Calculated properties

formula; space group; system; experimental value; method; result
Cd3ZnTe4; I-42m; -; -; an optimally tuned hybrid (PBE-based); "tuned short-range Hartree–Fock exchange fraction 34.2 %; WF spread Ω for the orbital used to tune the hybrid 3.60 Å²"
NbPd2Te3; P21/m; -; -; vdW-DF-cx; ΔH_f -0.41 eV/atom
Ir7Pt; Fm-3m; -; -; r2SCAN; incompressibility 365 GPa
(100) Ge1 Ti3 surface; I-4, #82; -; -; r2SCAN; surface energy per unit area 1.89 J/m²
ferroelectric LiNbO3; R3c, #161; -; density = 4.64 g/cm³ (trigonal, X-ray density); r2SCAN; "crystal density 4.64 g cm⁻³; energy above the convex hull of competing phases -27 meV/atom; cohesive energy E_c 6.10 eV/atom"
Ag2 Ge1 S2 Se2 Zn1; C2, #5; -; -; the study of doping limits (r²SCAN+rVV10, against HSE06's band edges); "n-type doping limit (E_CBM − E_F) 0.434 eV; lowest Fermi level attainable by p-type doping, referenced to the VBM 0.00 eV"
Pd6CuTe; C2/m; (31-2) surface; -; r2SCAN; work function φ 4.92 eV
B2 Mo2 Os1; Pnnm, #58; -; -; r2SCAN; ΔH_f -0.37 eV/atom
Pb7MgGa16Te16Se16; C2; -; -; HSEsol; "crystal density 6.14 g cm⁻³; energy above the convex hull of competing phases 39 meV/atom"
Ge1 O6 Te1 Tl2; R3, #146; -; -; HSE06; computed lowest direct bandgap 3.24 eV
Ag2 Be1 Ge1 S4; I-4, #82; -; -; r2SCAN; cell volume per atom 19.8 Å3/atom
C1 Hf4 N2; C2/m, #12; -; -; r2SCAN; "crystal density 13.19 g cm⁻³; energy above the convex hull of competing phases 102 meV/atom; cohesive energy E_c 7.47 eV/atom; electronic DOS g(E_F) 0.25 per eV per atom"
Sc4GeTe3; Cmmm; -; -; r2SCAN; ΔH_f -1.27 eV/atom
Dy2Co2I; P63/mmc; -; -; r2SCAN; ΔH_f -0.62 eV/atom
SrGeO3; P21/c; -; SrGeO3 (cubic perovskite, Pm-3m): band gap = 2.8 eV; HSE06; computed energy band gap 5.17 eV
(111) Cr1 Fe1 O6 Y2 surface; P2_1/c, #14; -; -; r²SCAN+U; E_vac − E_VBM 5.58 eV
Sc2(CN2)3; R-3c; -; -; r²SCAN+rVV10; "shear modulus of elasticity 30 GPa; modulus of elasticity in tension 80 GPa"
(010) Sb1 Se2 surface; C2/m, #12; atoms: as cut; -; band alignment in G0W0 (on r²SCAN's bands); "quasiparticle ionisation energy (IE) from G_0W_0 5.73 eV; G0W0 electron affinity 4.70 eV"
(010) Hf2 O7 Sr3 surface; Ccce, #68; slab: large; -; the study of adsorption in HSE06+D4 (starting from r²SCAN's structures); HSE06+D4 adsorption energy of fluorine 0.844 eV
O5 Si1 Sr3; I4/mcm, #140; -; -; HSE06; computed energy band gap 5.56 eV
In1 Na1 Se2; R-3m, #166; -; -; HSE06; magnetic moment 0.00 μB/atom
Ba3Ga2O6; I4/mmm; (001) surface; -; r2SCAN; "electron affinity χ from a semilocal functional 2.30 eV; IE (semilocal DFT) 3.71 eV"
Ce1 Rh1 Si3; I4mm, #107; -; -; r2SCAN; ΔH_f -0.85 eV/atom
Ba1 Gd1 O3; R-3c, #167; -; -; r2SCAN; cell volume per atom 16.7 Å3/atom